DFT results

compound, space group, system, experimental value, functional, remark, result
CS2, Pnma, at 2 GPa, -, LDA, -, lowest ω_opt(Γ) (< 0 if imaginary) 33.09 cm⁻¹
HfZrO4, P-4m2, +2.4% biaxial strain in the (001) plane, -, GW (G₀W₀@PBE), -, calculated smallest valence-to-conduction band gap at the same k-point 5.410 eV
FeB-type GeZr, -, biaxially strained by -1.5% in the (001) plane, -, r2SCAN, -, average DOS within approximately ±0.2 eV of the Fermi level 0.208 states/eV per atom; E_strain 7.500 meV per atom; direction-averaged in-plane stress σip (positive for tension) -4.356 GPa
CO3Pb, Pmmn, -, -, HSE06, doubtful, hole conductivity effective mass (directional harmonic mean) 2.832 mₑ
Pd8Tl, I4/mmm, -, -, r2SCAN, -, calculated density 12.44 g cm⁻³; mean NN distance 2.768 angstrom; a 8.444 angstrom; cell parameter along the c axis 3.954 angstrom; average distance from the Tl site to its 12 nearest neighbors 2.833 angstrom
AlGa4NP4, R3m, at the lattice parameters of AlGa4NAs4, -, r2SCAN+SOC, -, calculated smallest valence-to-conduction band gap at the same k-point 0.285 eV
Ag3Al3Ni, R3m, -, -, r2SCAN, -, calculated density 7.089 g cm⁻³; mean NN distance 2.661 angstrom; a 2.861 angstrom; cell parameter along the c axis 45.91 angstrom; average distance from the Ni site to its 12 nearest neighbors 2.712 angstrom
YTi2N3, I4/mmm, +2% biaxial strain in the (001) plane, -, r2SCAN, -, E_strain 12.39 meV per atom; direction-averaged in-plane stress σip (positive for tension) 8.738 GPa
delafossite CuO2Sc, R-3m, -, "optical gap = 3.88 eV (3-layer polytype, powder, UV-vis absorption spectra)", QSGW, -, calculated smallest valence-to-conduction band gap at the same k-point 4.839 eV
O5TaW, C2/c, -, -, TASK, -, calculated electronic band gap 0.00 eV
ordered Mg0.25Hg0.75Se0.75Te0.25, Amm2, -, -, HSE06, -, formation energy per atom -0.55 eV per atom
alpha-BiO4Ta, -, -, "BiO4Ta (P-1): band gap = 3.06 eV (powder, UV-vis diffuse reflectance)", PBEsol, -, calculated smallest valence-to-conduction band gap at the same k-point 3.039 eV
ordered ScHf2.5Zr0.5N4, I4/mmm, biaxially strained by -2% in the (110) plane, -, r2SCAN-L, -, average DOS within approximately ±0.4 eV of the Fermi level 0.280 states/eV per atom
ordered Ta0.25Nb0.75Pt2, Immm, -, -, vdW-DF, -, average DOS within approximately ±0.4 eV of the Fermi level 0.473 states/eV per atom
AgNi3Pt2, Cm, at the lattice parameters of Ru3Pt2Ag, -, PBEsol, -, net spin moment 0.44 μB/atom
Ba2PtCuAl4, Amm2, -, -, SevenNet-l3i5 (machine-learned potential), -, formation energy per atom -0.54 eV per atom
CaGe3Ni3O12Si, R-3, -, -, r2SCAN, -, formation energy per atom -1.86 eV per atom
CrNi6Rh, P4/mmm, -, -, PET-OMat-S (machine-learned potential), -, θD^el 451.7 K
CoPt2Ni9, P-3m1, +0.5% biaxial strain in the (0001) plane, -, HSE06, -, average DOS within approximately ±0.4 eV of the Fermi level 0.298 states/eV per atom; spin polarisation near the Fermi level -39.24 %; largest local magnetic moment (spin contribution) 2.096 Bohr magnetons
As3GaIn2, C2/m, -, -, r2SCAN, -, average DOS within approximately ±0.4 eV of the Fermi level 0.291 states/eV per atom
C3H3N7S3, P-1, under an applied pressure of 1.5 GPa, -, r2SCAN+rVV10, -, calculated smallest valence-to-conduction band gap at the same k-point 0.843 eV
PbS2, P4/nmm, -, -, PBEsol, -, mean atomic volume 21.6 A^3/atom
Ga2In5NSb6, R3m, -, -, PBEsol, -, mean atomic volume 30.0 A^3/atom
SSeSn, P3m1, -, -, r2SCAN+rVV10, doubtful: it includes the strain energy of another functional's geometry, formation energy per atom -0.51 eV per atom